Crystal  Space group  Case  observed  Theory  Remark  Result
LuFe₂O₄  R3̄m, #166  -  a = 3.433, c = 25.227 Å (rhombohedral layered LuFe2O4, ceramic, hexagonal setting, X-ray diffraction)  GGA-PBEsol  -  cell parameter a 3.428 Å; lattice parameter c 24.69 Å; density ρ 6.952 g/cm3; mean NN distance 2.001 Å
Ca₂SnPbAsP  P4mm, #99  -  -  r²SCAN  -  cell parameter a 4.255 Å; lattice parameter c 9.050 Å; density ρ 5.189 g/cm3; mean NN distance 2.680 Å; shortest As–neighbor distance in the first coordination shell 2.644 Å; distance from arsenic to the furthest atom in its first coordination sphere 3.011 Å
tetragonal tungsten bronze K₀.₆Li₀.₄NbO₃  P4/mbm, #127  -  K0.6Li0.4NbO3 (P4bm): density = 4.42 g/cm³  HSE  -  cell parameter a 12.62 Å; lattice parameter c 3.963 Å; density ρ 4.399 g/cm3; mean NN distance 2.076 Å; shortest Li–neighbor distance in the first coordination shell 2.091 Å; distance from lithium to the furthest atom in its first coordination sphere 2.232 Å
MnAl  P4/mmm  -1.5% uniaxial strain along [001]  unstrained MnAl (τ (L1_0), P4/mmm): density = 5.2 g/cm³; unstrained MnAl (τ, tetragonally distorted CsCl type, P4/mmm): a = 2.77, c = 3.54 Å  GGA-PBEsol  -  cell parameter a 2.741 Å; lattice parameter c 3.386 Å; density ρ 5.349 g/cm3; mean NN distance 2.573 Å; shortest Mn–neighbor distance in the first coordination shell 2.573 Å; distance from manganese to the furthest atom in its first coordination sphere 2.741 Å
N  P-1  +0.75% uniaxial strain along [010]  unstrained N2 (solid): density = 1.026 g/cm³ (solid)  rev-vdW-DF2  -  cell parameter a 3.928 Å; length of lattice vector b 3.977 Å; lattice parameter c 5.235 Å; density ρ 1.138 g/cm3; mean NN distance 1.111 Å; shortest N–neighbor distance in the first coordination shell 1.111 Å
ordered Sn₂CdSe₁.₅Te₁.₅  P2/m, #10  at 2 GPa  -  r²SCAN  -  cell parameter a 7.411 Å; length of lattice vector b 4.293 Å; lattice parameter c 10.33 Å; density ρ 6.663 g/cm3; mean NN distance 2.964 Å; average distance from the Cd site to its 6 nearest neighbors 2.948 Å
Al₄SiC₄  P6₃mc, #186  -1% biaxial strain in the (0001) plane  unstrained Al4SiC4 (hexagonal, P63mc): density = 3.03 g/cm³; unstrained Al4SiC4 (hexagonal, P63mc): a = 3.28, c = 21.7 Å (X-ray diffraction)  HSE  -  cell parameter a 3.236 Å; lattice parameter c 21.73 Å; density ρ 3.101 g/cm3; mean NN distance 1.928 Å; shortest Al–neighbor distance in the first coordination shell 1.898 Å; distance from aluminum to the furthest atom in its first coordination sphere 2.127 Å
Ba2RhPdSn4  Amm2  -3% biaxial strain in the (100) plane  -  r²SCAN  -  cell parameter a 8.016 Å; length of lattice vector b 4.277 Å; lattice parameter c 12.39 Å; density ρ 7.495 g/cm3; mean NN distance 2.913 Å; shortest Pd–neighbor distance in the first coordination shell 2.772 Å
VWS3Se  P3m1  at 8 GPa  -  r2SCAN+D3(BJ)  -  cell parameter a 3.137 Å; lattice parameter c 22.99 Å; density ρ 6.947 g/cm3; mean NN distance 2.371 Å; shortest S–neighbor distance in the first coordination shell 2.322 Å; distance from sulfur to the furthest atom in its first coordination sphere 2.379 Å
HfSnTe4  Cmc21  -  -  r2SCAN+rVV10  -  cell parameter a 4.060 Å; length of lattice vector b 16.43 Å; lattice parameter c 11.45 Å; density ρ 7.025 g/cm3; mean NN distance 2.833 Å
Y₂Pt₃PdAl₂  P3m1, #156  -0.5% uniaxial strain along [0001]  -  r²SCAN  -  cell parameter a 4.323 Å; lattice parameter c 9.208 Å; density ρ 10.29 g/cm3; mean NN distance 2.682 Å; shortest Pd–neighbor distance in the first coordination shell 2.628 Å; distance from palladium to the furthest atom in its first coordination sphere 3.077 Å
Mg7Zn  P-6m2  -0.5% uniaxial strain along [1-100]  -  GGA-PBEsol  -  cell parameter a 6.205 Å; lattice parameter c 5.031 Å; density ρ 2.325 g/cm3; mean NN distance 3.066 Å; shortest Mg–neighbor distance in the first coordination shell 3.037 Å; distance from magnesium to the furthest atom in its first coordination sphere 3.187 Å
C₄H₅IN₂O  P1̄, #2  at 4 GPa  C4H5IN2O (P-1): a = 6.526, b = 7.349, c = 7.64 Å (single crystal, 293 K, single-crystal diffraction, on the paper's own axes)  r2SCAN+D3(BJ)  -  cell parameter a 6.231 Å; length of lattice vector b 7.038 Å; lattice parameter c 6.759 Å; density ρ 2.917 g/cm3; mean NN distance 1.239 Å; shortest I–neighbor distance in the first coordination shell 2.038 Å
Sb6SeS5  P1  -  -  r2SCAN+D3(BJ)  -  cell parameter a 5.590 Å; length of lattice vector b 7.522 Å; lattice parameter c 8.618 Å; density ρ 4.933 g/cm3; mean NN distance 2.529 Å; shortest Se–neighbor distance in the first coordination shell 2.646 Å
UCu2P2O10  C2/m  +2% biaxial strain in the (010) plane  UCu2P2O10 (C2/m): a = 14.04, b = 5.76, c = 5.028 Å (on the paper's own axes)  GGA-PBEsol  -  cell parameter a 14.41 Å; length of lattice vector b 5.690 Å; lattice parameter c 5.140 Å; density ρ 4.848 g/cm3; mean NN distance 1.654 Å; shortest O–neighbor distance in the first coordination shell 1.521 Å
GeBi2Te4  R-3m  +1% biaxial strain in the (10-10) plane  unstrained GeBi2Te4 (hexagonal, R-3m): density = 7.54 g/cm³; unstrained GeBi2Te4 (trigonal, R-3m): a = 4.322 Å  r2SCAN+rVV10  -  cell parameter a 4.324 Å; lattice parameter c 42.47 Å; density ρ 7.197 g/cm3; mean NN distance 3.024 Å; shortest Ge–neighbor distance in the first coordination shell 2.996 Å; distance from germanium to the furthest atom in its first coordination sphere 3.008 Å
Sc₃SbIn₂F₁₄  Imm2, #44  at 10 GPa  -  r²SCAN  -  cell parameter a 6.495 Å; length of lattice vector b 8.058 Å; lattice parameter c 10.44 Å; density ρ 4.571 g/cm3; mean NN distance 2.104 Å; shortest F–neighbor distance in the first coordination shell 1.955 Å
Mn₂CoGe  F4̄3m, #216  at 4 GPa  Mn2CoGe (F-43m) at ambient pressure: a = 5.8 Å (polycrystal, powder XRD)  r²SCAN  doubtful  cell parameter a 5.737 Å; density ρ 8.493 g/cm3; mean NN distance 2.484 Å; shortest Co–neighbor distance in the first coordination shell 2.484 Å; distance from cobalt to the furthest atom in its first coordination sphere 2.484 Å
Ti₂SnPtS₈  P2/m, #10  -0.5% biaxial strain in the (001) plane  -  r2SCAN+D3(BJ)  -  cell parameter a 6.031 Å; length of lattice vector b 3.490 Å; lattice parameter c 11.45 Å; density ρ 4.590 g/cm3; mean NN distance 2.431 Å; shortest Sn–neighbor distance in the first coordination shell 2.508 Å
Ag₂HgSiSSe₃  Cm, #8  -  -  HSE  -  cell parameter a 8.134 Å; length of lattice vector b 8.204 Å; lattice parameter c 7.233 Å; density ρ 5.907 g/cm3; mean NN distance 2.357 Å; β angle of the conventional unit cell 123.8 degrees
U₂W  I4/mmm, #139  -  -  r²SCAN  -  cell parameter a 3.423 Å; lattice parameter c 9.666 Å; density ρ 19.35 g/cm3; mean NN distance 2.838 Å
LaFeO₃  Imma, #74  -  LaFeO3 (orthorhombic perovskite, Pbnm setting, Pnma): density = 6.656 g/cm³ (X-ray density)  r²SCAN  -  cell parameter a 5.538 Å; length of lattice vector b 7.870 Å; lattice parameter c 5.607 Å; density ρ 6.598 g/cm3; mean NN distance 2.082 Å; shortest La–neighbor distance in the first coordination shell 2.370 Å
TiSiGe  Amm2, #38  -0.75% biaxial strain in the (010) plane  -  r²SCAN  -  cell parameter a 3.587 Å; length of lattice vector b 3.606 Å; lattice parameter c 13.89 Å; density ρ 5.495 g/cm3; mean NN distance 2.536 Å; shortest Ge–neighbor distance in the first coordination shell 2.448 Å
Ni7Ge2Si2  P3m1  at 3 GPa  -  r²SCAN  -  cell parameter a 3.872 Å; lattice parameter c 9.771 Å; density ρ 8.014 g/cm3; mean NN distance 2.299 Å; shortest Ge–neighbor distance in the first coordination shell 2.236 Å; distance from germanium to the furthest atom in its first coordination sphere 2.598 Å